PtPdFe2 in P4mm; PBE; crystal density 12.35 g/cm³; mean nearest-neighbor separation 2.616 angstrom; lattice parameter along the a axis 2.722 angstrom; lattice constant c 7.499 angstrom; ⟨dNN⟩ (Fe site, 12-fold coordination) 2.651 angstrom
Al₆Co₂CuNiRh₂ in #25; PBEsol; crystal density 6.846 g/cm³; mean nearest-neighbor separation 2.480 angstrom; lattice parameter along the a axis 2.887 angstrom; unit-cell parameter b 4.122 angstrom; lattice constant c 12.39 angstrom; ⟨dNN⟩ (Rh site, 14-fold coordination) 2.695 angstrom
AgLaOTe in #156; PBEsol; crystal density 6.459 g/cm³; mean nearest-neighbor separation 2.426 angstrom; lattice parameter along the a axis 4.222 angstrom; lattice constant c 6.501 angstrom; ⟨dNN⟩ (La site, 3-fold coordination) 2.439 angstrom
Hf₃SnO₈ (hafnium tin oxide) in #15; LDA; crystal density 10.16 g/cm³; mean nearest-neighbor separation 2.018 angstrom; lattice parameter along the a axis 10.07 angstrom; unit-cell parameter b 9.985 angstrom; lattice constant c 7.143 angstrom; lattice parameter β (conventional cell) 134.6 degrees
MoFeB₂ (molybdenum iron boride) in #26; PBEsol; crystal density 7.895 g/cm³; mean nearest-neighbor separation 1.987 angstrom; lattice parameter along the a axis 2.974 angstrom; unit-cell parameter b 4.328 angstrom; lattice constant c 5.668 angstrom; ⟨dNN⟩ (Mo site, 7-fold coordination) 2.287 angstrom
simple cubic As; LDA; crystal density 6.504 g/cm³; mean nearest-neighbor separation 2.674 angstrom; lattice parameter along the a axis 2.674 angstrom; ⟨dNN⟩ (As site, 6-fold coordination) 2.674 angstrom [observed: As (grey, rhombohedral, R-3m): density 5700 kg/m³, or 5.7 g/cm³]
K₂TlBiCl₆ (potassium thallium bismuth chloride) in #225; PBEsol; crystal density 3.288 g/cm³; mean nearest-neighbor separation 2.968 angstrom; lattice parameter along the a axis 11.25 angstrom; ⟨dNN⟩ (K site, 12-fold coordination) 3.978 angstrom
antiperovskite CCdNi₃ in #221; PBE; crystal density 8.634 g/cm³; mean nearest-neighbor separation 2.093 angstrom; lattice parameter along the a axis 3.866 angstrom; ⟨dNN⟩ (Cd site, 12-fold coordination) 2.734 angstrom [observed: a = 3.844 Å (powder)]
intermetallic Mn₂IrPd in #123; PBE; crystal density 12.02 g/cm³; mean nearest-neighbor separation 2.664 angstrom; lattice parameter along the a axis 2.779 angstrom; lattice constant c 7.305 angstrom; ⟨dNN⟩ (Ir site, 12-fold coordination) 2.690 angstrom
TiGe (titanium germanide) in #194, started as wurtzite; PBEsol; crystal density 4.798 g/cm³; mean nearest-neighbor separation 2.501 angstrom; lattice parameter along the a axis 4.388 angstrom; lattice constant c 5.002 angstrom; minimum pair distance r_min around Ti sites 2.501 angstrom [observed: TiGe (orthorhombic, Pmm2): density 5.86 g/cm³]
Li₂NaCrF₆ (lithium sodium chromium fluoride) in #225; PBE; crystal density 2.509 g/cm³; mean nearest-neighbor separation 2.127 angstrom; lattice parameter along the a axis 8.128 angstrom; ⟨dNN⟩ (Li site, 12-fold coordination) 2.876 angstrom
Y₂ScAlN₄ (yttrium scandium aluminum nitride) in #166; PBEsol; crystal density 5.289 g/cm³; mean nearest-neighbor separation 2.256 angstrom; lattice parameter along the a axis 3.251 angstrom; lattice constant c 31.47 angstrom; ⟨dNN⟩ (Al site, 6-fold coordination) 2.179 angstrom